Computed values

r²SCAN gives the (010) surface of α-TiO [C2/m] (6.1 Å film) (remark: doubtful: it includes the strain energy of another functional's geometry) a surface energy of 1.3 J/m². GGA-PBEsol gives a slab model of the (111) surface of LiZn (~14 Å thick, outermost Zn replaced by Ga) a DOS within ~0.2 eV of EF of 0.309 states/eV per atom. LDA gives IGZO(11-20) surface [R3m, rhombohedral] (6.6 Å thick layer) an E_vac − E_VBM of 6.6 eV. GGA-PBE predicts that substitutional As on the N site (As_N) (site 1 of 3) in GaAl5N6 [P31m, trigonal] (site fraction 1/18) has a substitution energy of 4.7 eV. GGA-PBE predicts that the (0001) surface of ilmenite-type ZnSnO3 [R-3] (9.5 Å film) has a computed energy band gap of 2.0 eV. When bulk ZnSnO3 (R-3) is measured, the optical gap is 3.7 eV (at an unstated temperature, by optical absorption). GGA-PBE gives rhenium ditelluride(1 1 0) surface [Pa-3, cubic] (4.6 Å thick layer) a DOS within ~0.2 eV of EF of 0.818 states/eV per atom. revPBE predicts that SnGeTe2(0 1 0) surface [Cm, monoclinic] (8.6 Å thick layer) has a surface energy of 0.2 J/m². GGA-PBE gives a (10-10) film of NiCu2Al3 (about 7 Å thick ({211} on the underlying cubic axes), with Co for the outermost Al) (remark: doubtful) an E_vac − EF of 4.8 eV. r²SCAN predicts that InGaAl2Sb4 [I-42m] has a highest zone-center phonon frequency of the computed cell of 320.2 cm⁻¹ and a ΔE_mix vs. P-4m2 GaAlSb2 and P-4m2 InAlSb2 of -0.675 meV atom⁻¹. GGA-PBE predicts that Co4Al3Fe [Im-3m, cubic] has a DOS within ~0.4 eV of EF of 0.474 states/eV per atom, an electron spin polarization in an energy window around EF of 30.14 % and a largest on-site spin moment of 2.665 μB. LDA predicts that a freestanding sheet of SnPtS2Se2 [P2/m, monoclinic] (layer count 1) has a CBM depth below vacuum of 5.0 eV. GGA-PBE predicts that a neutral Ag vacancy (V_Ag) in SrAgNiAs2 [I-4m2, tetragonal] (biaxially strained by +2% in the (001) plane, cell of 25 atoms) has a DOS within ~0.4 eV of EF of 0.476 states/eV per atom. r²SCAN predicts that Mg6SbAs3 [Cm] has a computed maximum bandgap in the neighbourhood of the Fermi energy of 1.173 eV and a computed gap between the highest occupied and lowest unoccupied levels of 1.173 eV. r²SCAN+rVV10 gives I substituting for S in Al2SeS [P-6m2] (1 in 18) a total spin magnetic moment of the cell of 1 μB and a largest on-site spin moment of 0.014 μB. GGA-PBE predicts that WGeSi(1 1 0) surface [I4mm, tetragonal] (9.3 Å thick layer) has a DOS within ~0.2 eV of EF of 0.617 states/eV per atom. GGA-PBE predicts that InGaAs2 [P3m1, trigonal] (remark: doubtful: it includes the strain energy of another functional's geometry) has a ΔHf of -0.2 eV/atom. SevenNet-l3i5 (machine-learned potential) predicts that Ba2IrO4(0 0 1) surface [I4/mmm, tetragonal] (13.1 Å thick layer) has a surface energy of 0.4 J/m². AM05 gives HfZrTi2O8 [P2, monoclinic] a ΔE_mix vs. P2/c HfTiO4 and P2/c ZrTiO4 of 0.108 meV atom⁻¹. GGA-PBEsol gives 3C-silicon carbide(1 1 0) surface [F-43m, cubic] (15.4-Å-thick slab passivated with hydrogen) an E_surf with the bulk solid and H2 molecules as reference states of -0.034 J/m². GGA-PBE predicts that InAlPSb [R3m] has an a-axis length of 4.265 Å and a unit-cell parameter c of 21.35 Å. r²SCAN predicts that InGaAsSb(11-20) surface [R3m, rhombohedral] (4.4 Å thick layer) has a CBM depth below vacuum of 3.6 eV. r²SCAN gives B2 HfRu (remark: doubtful: it includes the strain energy of another functional's geometry) a ΔHf of -0.9 eV/atom. Experimentally, it has a formation enthalpy of -183.6 kJ/mol (calorimetry). PBE+D3(BJ) gives γ-In2S3 [P-3m1] a cell volume per atom of 22 Å³/atom. In experiments on In2S3 (R-3c), the volume is 21.83 Å³/atom (diffraction). r²SCAN+D3(BJ)-ATM gives RbO3Br(11-20) surface [R3m, rhombohedral] (9.2 Å thick layer) an E_vac − E_VBM of 6.9 eV.